PbSn3O8 in Cmmm | PBEsol (remark: without LO-TO splitting) | highest zone-center phonon frequency 708 cm-1
(110) B2 CoTi surface in Pm-3m, 12.7 Å slab | PBE (remark: doubtful) | density of states within about 0.2 eV of the Fermi level 0.799 states/eV per atom | largest spin moment on one atom 0.922 μB
TaNbVN₃ in Amm2, C dopant on a N site (next to 2 Ta and 4 V), x_C = 6.67% | PBE (remark: doubtful) | density of states within about 0.4 eV of the Fermi level 0.223 states/eV per atom
rutile-type VF₂, neutral F-site vacancy, biaxially strained by +0.5% in the (001) plane, cell of 24 atoms | PBEsol | mean outward shift of the defect site's first shell of neighbours -0.093 Å | largest shift of a host atom 0.122 Å
(101) RuNiSi₄ surface in P4/mmm, 9.5 Å slab | PBEsol | work function 5.0 eV
VCo₂Si in Fm-3m | RPBE | density of states within about 0.2 eV of the Fermi level 0.802 states/eV per atom | mean Fermi velocity 2.038 10⁵ m/s | spin polarisation near the Fermi level 72.77 % | largest spin moment on one atom 1.075 μB
(100) ordered Hf₁.₅Ti₀.₅NbN₃ surface in C2/m, 6.7 Å slab | r2SCAN | work function 2.3 eV
Hf₂Zr₄Ni₃Pt₃Ge₆ in P-4m2 | PBEsol | formation energy -0.9 eV/atom
RhCuAl₂ in Pmm2, neutral Rh-site vacancy (site 3 of 3), 24-atom supercell, elemental reference states | PBEsol | formation energy 2.0 eV
ordered GaTe₀.₅Se₀.₅ in P3m1, free-standing 2D crystal, 4L | PBE+D3(BJ) | calculated smallest direct gap 0.704 eV; vs expt.: GaTe0.5Se0.5 (alloy, monoclinic, C2/m): band gap 1.8 eV (nanostructure, photoluminescence)
Cu2InAlO4 in Pnnm, neutral In vacancy, 32-atom cell, from the pure elements | WC (remark: doubtful: it includes the strain energy of another functional's geometry) | formation energy 6.0 eV
TaV₃P₄ in Cm | PBEsol | mean distance from V to its 6 nearest neighbours 2.392 Å
TaSi2C2Sn in P3m1, (11-20) surface, 4.7 Å film | PBE | mean distance to the nearest neighbour 2.003 Å | distance between the film's outermost nuclei 3.696 Å | shortest distance between two atoms 1.792 Å
ordered Zr₀.₅Ti₀.₅N in R-3m, B dopant on a N site (next to 3 Ti and 3 Zr), 1 of 16 replaced | LDA | lattice constant a 3.097 Å | lattice constant c 30.30 Å | mean distance from the doped site to its 6 nearest neighbours 2.213 Å | change in volume per atom 1.130 %
TaMo₃Se₅S₃, free-standing 2D crystal | r2SCAN (remark: doubtful: it includes the strain energy of another functional's geometry) | energy of mixing from Mo4Se5S3 and Ta4Se5S3 as such sheets 17.46 meV/atom
ordered GeTe₀.₅Se₀.₅ in Pmc2₁, free-standing 2D crystal, 4L | rev-vdW-DF2 (remark: doubtful: the gap is so narrow that the bands may be inverted) | hole mass (harmonic mean over directions) 0.248 m_e
Bi₂Te₃ in R-3m | r²SCAN+D4 | calculated smallest direct gap 0.469 eV; vs expt.: smallest direct gap 0.18 eV
Ni2AuIn2 in P3m1, (11-20) surface, 4.3 Å film | r2SCAN | calculated band gap 0.0 eV
ordered Sc₀.₇₅Al₀.₂₅N in R-3m, neutral Al-site vacancy, 32-atom simulation cell | HSE06 (remark: doubtful: the moment doesn't fit the electron count, so bands are partly filled on this k-mesh) | calculated widest gap near the Fermi level 0.977 eV | calculated gap between filled and empty levels 0.000 eV | net spin moment of the cell 1.75 μB | largest spin moment on one atom 0.240 μB
ordered Ba₃Si₀.₅Ge₀.₅O₅ in I-42m | PBE | energy of mixing from Ba3GeO5 and Ba3SiO5 in the I4/mcm structure 2.496 meV/atom
(010) AgCuSnSe₃ surface in Cm, 8.3 Å slab | PBEsol (remark: doubtful: the gap is so narrow that the bands may be crossed or inverted) | calculated band gap 0.1 eV
ZrO₂, (001) slab, slab thickness of about 8 Å | HSE06@PBE | calculated band gap 5.0 eV
ordered Sc₀.₂₅In₀.₂₅Al₀.₅N in I-4, neutral Sc-site vacancy, 32-atom simulation cell | PBEsol | calculated widest gap near the Fermi level 1.090 eV | calculated gap between filled and empty levels 0.000 eV
Co₃Ru in P6₃/mmc | PBEsol | lattice constant a 5.020 Å | lattice constant c 4.006 Å | density 10.56 g/cm³ | mean distance to the nearest neighbour 2.464 Å | shortest distance between two atoms 2.456 Å
YScN2 in P-1, neutral N vacancy (next to 2 Sc and 4 Y), 24-atom cell, from the pure elements | SevenNet-0 (machine-learned potential) | formation energy 3.8 eV
Ti₂HfCN₂ in Immm | PBEsol | density of states within about 0.4 eV of the Fermi level 0.326 states/eV per atom
MgO in Fm-3m, (110) surface, 9.0 Å film | PBEsol (remark: doubtful: it includes the strain energy of another functional's geometry) | surface energy 2.3 J/m2; vs expt.: MgO (Fm-3m): mean surface energy 1 J/m² (298 K)
(001) AlN surface in Fm-3m, 14.2 Å slab | r2SCAN | mean distance to the nearest neighbour 2.010 Å | distance between the film's outermost nuclei 12.20 Å | shortest distance between two atoms 1.992 Å
TaWMoSi₆ in Cm, neutral antisite W on the Si sublattice (next to 2 Mo, 5 Si and 3 Ta), 27-atom simulation cell | PBEsol | density of states within about 0.4 eV of the Fermi level 0.250 states/eV per atom
CdInGaSe4 in P222 | LDA | calculated band gap 0.7 eV
L12 Pt₃Cd | PBEsol (remark: doubtful) | mean Fermi velocity 3.976 10⁵ m/s
SnPb₃Se₄ in Pm-3m | LDA (remark: doubtful: it includes the strain energy of another functional's geometry) | energy of mixing from PbSe and SnSe in the Fm-3m structure 2.305 meV/atom